Calculated properties

| crystal | symmetry | system | theory | remark | result | lab value |
|---|---|---|---|---|---|---|
| α-lanthanum dicarbide | - | +1.6% [001] uniaxial strain, lateral dimensions fixed | MACE-MPA-0 (machine-learned potential) | - | strain energy per atom 4.608 meV atom⁻¹; uniaxial normal stress (compression negative) 5.232 GPa | - |
| Fe2CoPt3Ni2 | Pmm2 | - | EAM (force field) | - | volume per atom 12.2 Å^3/atom | - |
| Ag3Sn | Pm-3m | - | SevenNet-l3i5 (machine-learned potential) | - | arithmetic mean of the Voigt and Reuss shear moduli 10.09 GPa; E_Hill 28.95 GPa; elastic stiffness coefficient c11 89.59 GPa; elastic stiffness coefficient c12 65.71 GPa; elastic stiffness coefficient c44 9.02 GPa; ν_VRH 0.434 | Ag3Sn (Pmmn): Young's modulus 99 GPa (296 K) |
| MoZrCrN3 | P3m1 | on the lattice of HfZrCrN3 | DFT (PBE) | - | average distance from each atom to its closest neighbor 2.158 angstrom; ⟨dNN⟩ (Mo site, 6-fold coordination) 2.241 angstrom | - |
| ZnPbSSe | P3m1 | - | TPSS | - | average electron effective mass 0.38 m_0 | - |
| Ga5AlAs6 | R3 | - | GFN1-xTB (tight binding) | without LO-TO splitting | top zone-centre optical mode 315 1/cm | - |
| KSbS2 | R-3m | - | HSE06@PBE | - | calculated minimum direct band gap 2.022 eV | KSbS2 (C2/c): band gap 1.67 eV (polycrystal, 300 K, database entry flagged as not calculated) |
| CoPt2NiSi4 | Pm | under uniaxial strain of +1% in the [001] direction | DFT (PBEsol) | - | volume per atom 13.2 Å^3/atom | - |
| SnSiO4 | P2_1/c | - | DFT (PBEsol) | - | lattice parameter a 5.277 angstrom; b-axis lattice constant 4.550 angstrom; lattice parameter c 5.287 angstrom; volumetric mass density 5.925 g/cm³; average distance from each atom to its closest neighbor 1.822 angstrom; lattice parameter β (conventional cell) 111.5 ° | - |
| AgInV2O6 | P4/mmm | under 4 GPa pressure | PET-OMat-S (machine-learned potential) | - | volume per atom 11.2 Å^3/atom | - |
| B2 ZrRu | - | - | DFT (PBEsol) | - | lattice parameter a 3.229 angstrom; volumetric mass density 9.486 g/cm³; average distance from each atom to its closest neighbor 2.796 angstrom | a = 3.25 Å (diffraction) |
| TiV3O8 | Immm | - | DFT (PBE) | - | lattice parameter a 5.747 angstrom; b-axis lattice constant 6.486 angstrom; lattice parameter c 6.523 angstrom; volumetric mass density 4.489 g/cm³; average distance from each atom to its closest neighbor 1.923 angstrom | - |
| gallium sesquisulfide | R-3c | in the In2S3 lattice | DFT (PBE) | - | average distance from each atom to its closest neighbor 2.635 angstrom; ⟨dNN⟩ (Ga site, 6-fold coordination) 2.647 angstrom | - |
| Sr2RuPbO6 | I4/m | - | r2SCAN meta-GGA | - | electronic density of states near the Fermi level (within about 0.2 eV) 0.188 states/eV per atom; electron spin polarization in an energy window around EF -48.75 %; maximum spin magnetic moment on a single atom 1.741 μB | - |
| FeSb2 | Pnnm | - | DFT (PBEsol) | - | volumetric mass density 8.574 g/cm³; average distance from each atom to its closest neighbor 2.528 angstrom; lattice parameter a 5.774 angstrom; b-axis lattice constant 6.432 angstrom; lattice parameter c 3.123 angstrom; ⟨dNN⟩ (Fe site, 6-fold coordination) 2.543 angstrom | density 8.27 g/cm³ (marcasite, from X-ray cell), a = 5.82, b = 6.52, c = 3.19 Å (marcasite, single crystal, on the paper's own axes) |
| Sc2InAlO6 | R3 | under 2 GPa pressure | DFT (PBEsol) | without LO-TO splitting | top zone-centre optical mode 654 1/cm | - |